{"formula": "MgRh2CuB", "sg": "P4/mmm", "case": "on the lattice of MgRh2PtB", "xc": "DFT (PBEsol)", "remark": "doubtful", "phonon-limited basal-plane resistivity at 300 K [μΩ·cm]": 45.64, "phonon contribution to the c-axis resistivity at 300 K [μΩ·cm]": 40.18, "electron-phonon interaction constant lambda": 0.185, "electron mean free path at 300 K [nm]": 14.84}
{"formula": "Re₃Ru₅", "sg": "P6̄m2", "xc": "DFT (r2SCAN)", "phonon-limited basal-plane resistivity at 300 K [μΩ·cm]": 10.05, "phonon contribution to the c-axis resistivity at 300 K [μΩ·cm]": 14.64, "electron-phonon interaction constant lambda": 0.501, "electron mean free path at 300 K [nm]": 7.426}
{"formula": "Ti2InS", "sg": "R3m", "xc": "DFT (r2SCAN)", "phonon-limited basal-plane resistivity at 300 K [μΩ·cm]": 32.28, "phonon contribution to the c-axis resistivity at 300 K [μΩ·cm]": 104.8, "electron-phonon interaction constant lambda": 0.348, "electron mean free path at 300 K [nm]": 3.881}
{"formula": "Ti₂InAlC", "sg": "P4/mmm", "case": "lattice parameters set to Sc₂InAlC values", "xc": "DFT (PBEsol)", "phonon-limited basal-plane resistivity at 300 K [μΩ·cm]": 87.26, "phonon contribution to the c-axis resistivity at 300 K [μΩ·cm]": 73.84, "electron-phonon interaction constant lambda": 0.783, "electron mean free path at 300 K [nm]": 1.582}
{"formula": "MgPt₆Ga", "sg": "P4/mmm", "xc": "DFT (r2SCAN)", "phonon-limited basal-plane resistivity at 300 K [μΩ·cm]": 22.43, "phonon contribution to the c-axis resistivity at 300 K [μΩ·cm]": 24.16, "electron-phonon interaction constant lambda": 0.546, "electron mean free path at 300 K [nm]": 4.724}
{"formula": "α-Ti", "sg": "P63/mmc", "xc": "DFT (PBEsol)", "remark": "doubtful", "phonon-limited basal-plane resistivity at 300 K [μΩ·cm]": 54.82, "phonon contribution to the c-axis resistivity at 300 K [μΩ·cm]": 51.90, "electron-phonon interaction constant lambda": 0.678, "electron mean free path at 300 K [nm]": 2.453, "experimental value": "resistivity 46.9 μΩ cm (hcp (α), single crystal, in the basal plane, 300 K), resistivity 48 μΩ cm (single crystal, along c, 273 K), electron–phonon coupling constant 0.38 (by McMillan's formula, from Tc and Debye temperature, mu* = 0.13)"}
{"formula": "Sr₂PtCuAs₂", "sg": "P6̄m2", "xc": "DFT (r2SCAN)", "remark": "doubtful", "phonon-limited basal-plane resistivity at 300 K [μΩ·cm]": 27.59, "electron mean free path at 300 K [nm]": 6.856}
{"formula": "PtAgCu", "sg": "P3m1", "xc": "DFT (r2SCAN)", "phonon-limited basal-plane resistivity at 300 K [μΩ·cm]": 3.593, "phonon contribution to the c-axis resistivity at 300 K [μΩ·cm]": 4.665, "electron-phonon interaction constant lambda": 0.179, "electron mean free path at 300 K [nm]": 25.74}
{"formula": "BaSrPdAl", "sg": "R3m", "xc": "DFT (r2SCAN)", "phonon-limited basal-plane resistivity at 300 K [μΩ·cm]": 56.00, "phonon contribution to the c-axis resistivity at 300 K [μΩ·cm]": 160.6, "electron-phonon interaction constant lambda": 0.543, "electron mean free path at 300 K [nm]": 3.065}
{"formula": "WNi₃Cu₂", "sg": "P4/mmm", "xc": "DFT (r2SCAN)", "phonon-limited basal-plane resistivity at 300 K [μΩ·cm]": 13.81, "phonon contribution to the c-axis resistivity at 300 K [μΩ·cm]": 13.96, "electron-phonon interaction constant lambda": 0.302, "electron mean free path at 300 K [nm]": 8.005}
{"formula": "VNi2Ga", "sg": "P4/mmm", "xc": "DFT (r2SCAN)", "phonon-limited basal-plane resistivity at 300 K [μΩ·cm]": 23.94, "phonon contribution to the c-axis resistivity at 300 K [μΩ·cm]": 18.23, "electron-phonon interaction constant lambda": 0.610, "electron mean free path at 300 K [nm]": 4.442}
{"formula": "IrCu", "sg": "P4/nmm", "case": "lattice parameters set to AgCu values", "xc": "DFT (PBEsol)", "phonon-limited basal-plane resistivity at 300 K [μΩ·cm]": 22.79, "phonon contribution to the c-axis resistivity at 300 K [μΩ·cm]": 22.66, "electron-phonon interaction constant lambda": 0.404, "electron mean free path at 300 K [nm]": 6.139}
{"formula": "YNi₂Cu₄", "sg": "I4/mmm", "xc": "DFT (r2SCAN)", "remark": "doubtful", "phonon-limited basal-plane resistivity at 300 K [μΩ·cm]": 10.66}
{"formula": "BeAu₂", "sg": "I4/mmm", "xc": "DFT (PBEsol)", "phonon-limited basal-plane resistivity at 300 K [μΩ·cm]": 7.086, "phonon contribution to the c-axis resistivity at 300 K [μΩ·cm]": 7.054, "electron-phonon interaction constant lambda": 0.428, "electron mean free path at 300 K [nm]": 12.62}
{"formula": "W₄Al₃", "sg": "I4/mmm", "xc": "DFT (r2SCAN)", "phonon-limited basal-plane resistivity at 300 K [μΩ·cm]": 47.62, "phonon contribution to the c-axis resistivity at 300 K [μΩ·cm]": 199.0, "electron-phonon interaction constant lambda": 1.537, "electron mean free path at 300 K [nm]": 8.785}
{"formula": "Lu₄SnN₂S", "sg": "P6̄m2", "case": "lattice parameters set to Sc₄SnN₂S values", "xc": "DFT (r2SCAN)", "phonon-limited basal-plane resistivity at 300 K [μΩ·cm]": 11.55, "phonon contribution to the c-axis resistivity at 300 K [μΩ·cm]": 229.0, "electron-phonon interaction constant lambda": 0.230, "electron mean free path at 300 K [nm]": 11.78}
{"formula": "ScHfZnIn", "sg": "P4mm", "xc": "DFT (r2SCAN)", "phonon-limited basal-plane resistivity at 300 K [μΩ·cm]": 43.55, "phonon contribution to the c-axis resistivity at 300 K [μΩ·cm]": 87.69, "electron-phonon interaction constant lambda": 0.273, "electron mean free path at 300 K [nm]": 5.131}
{"formula": "TiTa5C6", "sg": "P-3m1", "xc": "DFT (r2SCAN)", "phonon-limited basal-plane resistivity at 300 K [μΩ·cm]": 21.45, "phonon contribution to the c-axis resistivity at 300 K [μΩ·cm]": 21.50, "electron-phonon interaction constant lambda": 0.810, "electron mean free path at 300 K [nm]": 4.032}
{"formula": "Ag3In", "sg": "P63/mmc", "case": "on the lattice of Pd3In", "xc": "DFT (r2SCAN)", "phonon-limited basal-plane resistivity at 300 K [μΩ·cm]": 4.144, "phonon contribution to the c-axis resistivity at 300 K [μΩ·cm]": 2.994, "electron-phonon interaction constant lambda": 0.219, "electron mean free path at 300 K [nm]": 26.66}
{"formula": "NbMoSi₂", "sg": "P3m1", "case": "lattice parameters set to NbMoAs₂ values", "xc": "DFT (r2SCAN)", "remark": "doubtful", "phonon-limited basal-plane resistivity at 300 K [μΩ·cm]": 76.60, "phonon contribution to the c-axis resistivity at 300 K [μΩ·cm]": 200.7, "electron-phonon interaction constant lambda": 0.368, "electron mean free path at 300 K [nm]": 3.610}
{"formula": "Hf₄AsGaN₂", "sg": "P6̄m2", "xc": "DFT (r2SCAN)", "phonon-limited basal-plane resistivity at 300 K [μΩ·cm]": 38.92, "phonon contribution to the c-axis resistivity at 300 K [μΩ·cm]": 80.62, "electron-phonon interaction constant lambda": 0.592, "electron mean free path at 300 K [nm]": 4.708}
{"formula": "W₄Cu", "sg": "I4/m", "xc": "DFT (r2SCAN)", "phonon-limited basal-plane resistivity at 300 K [μΩ·cm]": 40.33, "phonon contribution to the c-axis resistivity at 300 K [μΩ·cm]": 24.68, "electron-phonon interaction constant lambda": 0.773, "electron mean free path at 300 K [nm]": 3.389}
{"formula": "CaCu2Al", "sg": "P63/mmc", "case": "on the lattice of BaCu2Al", "xc": "DFT (r2SCAN)", "phonon-limited basal-plane resistivity at 300 K [μΩ·cm]": 12.13, "phonon contribution to the c-axis resistivity at 300 K [μΩ·cm]": 78.36, "electron-phonon interaction constant lambda": 0.732, "electron mean free path at 300 K [nm]": 7.202}
{"formula": "PtCu", "sg": "P4/nmm", "xc": "DFT (r2SCAN)", "phonon-limited basal-plane resistivity at 300 K [μΩ·cm]": 4.769, "phonon contribution to the c-axis resistivity at 300 K [μΩ·cm]": 7.593, "electron-phonon interaction constant lambda": 0.229, "electron mean free path at 300 K [nm]": 16.15}
{"formula": "WVSi₄", "sg": "P4/nmm", "xc": "DFT (r2SCAN)", "phonon-limited basal-plane resistivity at 300 K [μΩ·cm]": 14.36, "phonon contribution to the c-axis resistivity at 300 K [μΩ·cm]": 42.27, "electron-phonon interaction constant lambda": 0.194, "electron mean free path at 300 K [nm]": 12.89}
{"formula": "TiWNi₂Zn₂", "sg": "P3̄m1", "xc": "DFT (r2SCAN)", "phonon-limited basal-plane resistivity at 300 K [μΩ·cm]": 35.43, "phonon contribution to the c-axis resistivity at 300 K [μΩ·cm]": 22.03, "electron-phonon interaction constant lambda": 0.311, "electron mean free path at 300 K [nm]": 6.276}
{"formula": "LuY₂Cu", "sg": "P4/mmm", "xc": "DFT (r2SCAN)", "phonon-limited basal-plane resistivity at 300 K [μΩ·cm]": 74.58, "phonon contribution to the c-axis resistivity at 300 K [μΩ·cm]": 215.3, "electron-phonon interaction constant lambda": 0.956, "electron mean free path at 300 K [nm]": 1.626}
{"formula": "Mg5PdIn", "sg": "P4/mmm", "xc": "DFT (r2SCAN)", "phonon-limited basal-plane resistivity at 300 K [μΩ·cm]": 6.571, "phonon contribution to the c-axis resistivity at 300 K [μΩ·cm]": 8.717, "electron-phonon interaction constant lambda": 0.255, "electron mean free path at 300 K [nm]": 19.63}
{"formula": "Sr₂IrGe", "sg": "R3m", "case": "lattice parameters set to Sr₂NiGe values", "xc": "DFT (PBEsol)", "phonon-limited basal-plane resistivity at 300 K [μΩ·cm]": 33.40, "phonon contribution to the c-axis resistivity at 300 K [μΩ·cm]": 132.8, "electron-phonon interaction constant lambda": 0.785, "electron mean free path at 300 K [nm]": 4.965}
{"formula": "ScHf5", "sg": "P-62m", "xc": "DFT (r2SCAN)", "phonon-limited basal-plane resistivity at 300 K [μΩ·cm]": 36.90, "phonon contribution to the c-axis resistivity at 300 K [μΩ·cm]": 38.60, "electron-phonon interaction constant lambda": 0.312, "electron mean free path at 300 K [nm]": 5.181}
{"formula": "MgLuNi₂P₂", "sg": "P3̄m1", "xc": "DFT (r2SCAN)", "phonon-limited basal-plane resistivity at 300 K [μΩ·cm]": 11.34, "phonon contribution to the c-axis resistivity at 300 K [μΩ·cm]": 164.8, "electron-phonon interaction constant lambda": 0.284, "electron mean free path at 300 K [nm]": 11.01}
{"formula": "Sc₃Pd₂Mg", "sg": "P4/mmm", "case": "lattice parameters set to Sc₃Pd₂Zn values", "xc": "DFT (r2SCAN)", "phonon-limited basal-plane resistivity at 300 K [μΩ·cm]": 16.93, "phonon contribution to the c-axis resistivity at 300 K [μΩ·cm]": 39.92, "electron-phonon interaction constant lambda": 0.359, "electron mean free path at 300 K [nm]": 5.782}